How well do first-principles methods describe TaGe2 (P6222)?

Volume
- calculated, r2SCAN meta-GGA: 16.03 Å³/atom
- calculated, r²SCAN+SOC: 16.02 Å³/atom
- calculated, DFT (PBE): 16.4 Å³/atom
- calculated, HSE06 hybrid DFT: 15.96 Å³/atom
- calculated, optB86b-vdW: 16.1 Å³/atom
- calculated, MS1: 15.74 Å³/atom
- calculated, r²SCAN+rVV10: 15.89 Å³/atom
- calculated, PET-OMat-S (machine-learned potential): 16.46 Å³/atom
- calculated, PET-MAD-S 1.6 (machine-learned potential): 15.92 Å³/atom
- calculated, HISS: 15.74 Å³/atom
- calculated, r²SCAN-L: 16.21 Å³/atom
- calculated, DFT (PBEsol): 15.81 Å³/atom
- calculated, rev-vdW-DF2: 16.63 Å³/atom
- calculated, DFT-LDA: 15.53 Å³/atom
- lab: 15.79 Å³/atom (diffraction)

Lattice constant a
- calculated, DFT (PBE): 5.003 Å
- calculated, r2SCAN meta-GGA: 4.971 Å
- calculated, DFT (PBEsol): 4.943 Å
- lab: 4.958 Å (CrSi2 type)

Lattice thermal conductivity at 300 K
- calculated, r2SCAN meta-GGA: 8.7 W/(m K)
- lab: 0.35 W/(cm K), or 35 W/(m K) (thermal conductivity, CrSi2 type, 298 K)

Density
- calculated, r²SCAN+rVV10: 11.36 g/cm³
- calculated, r²SCANh: 11.35 g/cm³
- calculated, r2SCAN meta-GGA: 11.26 g/cm³
- calculated, optB86b-vdW: 11.21 g/cm³
- calculated, HSE06 hybrid DFT: 11.31 g/cm³
- calculated, DFT (PBE): 11.01 g/cm³
- calculated, DFT-LDA: 11.68 g/cm³
- calculated, DFT (PBEsol): 11.42 g/cm³
- lab: 11.392 g/cm³ (CrSi2 type, X-ray density)
- lab: 11.28 g/cm³ (CrSi2 type, pycnometric)

Band gap
- calculated, OFR2: 0.00 eV
- calculated, AM05: 0.00 eV
- calculated, optB86b-vdW: 0.00 eV
- calculated, HSE06 hybrid DFT: 0.00 eV
- calculated, DFT-LDA: 0.00 eV
- calculated, PBE+rVV10L: 0.00 eV
- calculated, DFT (PBEsol): 0.00 eV
- calculated, revTPSS: 0.00 eV
- calculated, EV93: 0.00 eV
- calculated, DFT (PBE): 0.00 eV
- calculated, LDA+SOC: 0.00 eV
- calculated, vdW-DF3-opt2: 0.00 eV
- calculated, r2SCAN meta-GGA: 0.00 eV
- calculated, r²SCANh: 0.00 eV
- lab: 0 eV (C40, a metal, no gap)

Resistivity at 300 K
- calculated, DFT (PBEsol): 41.83 μΩ cm
- calculated, PBEsol + spin-orbit coupling: 40 μΩ cm
- calculated, the Boltzmann equation for a metal (on r²SCAN's electron-phonon coupling, with PBEsol's spin-orbit correction): 43.52 μΩ cm
- calculated, r2SCAN meta-GGA: 44.4 μΩ cm
- lab: 70.5 μΩ cm (298 K)
- lab: 35 μΩ cm (CrSi2 type, 298 K)

Superconducting temperature
- calculated, Eliashberg theory (on r²SCAN's linear response, with PBEsol's spin-orbit correction), by isotropic Eliashberg theory: 2.5 K
- calculated, r²SCAN, by Allen and Dynes formula: 3.3 K
- calculated, isotropic Eliashberg theory in PBEsol: 1.8 K
- calculated, PBEsol + spin-orbit coupling, by McMillan's formula: 1.6 K
- calculated, anisotropic Eliashberg theory in PBEsol: 1.8 K
- calculated, anisotropic Eliashberg theory in r²SCAN: 3 K
- calculated, isotropic Eliashberg theory in r²SCAN: 3 K
- calculated, r2SCAN meta-GGA: 3 K
- calculated, PBEsol + spin-orbit coupling: 1.4 K
- calculated, r²SCAN, by McMillan's formula: 3.2 K
- calculated, PBEsol + spin-orbit coupling, by Allen and Dynes formula: 1.6 K
- lab: 1.93 K (C40, bulk specimen)

Lattice constant c
- calculated, DFT (PBEsol): 6.738 Å
- calculated, DFT (PBE): 6.803 Å
- calculated, r2SCAN meta-GGA: 6.742 Å
- lab: 6.75 Å (C40)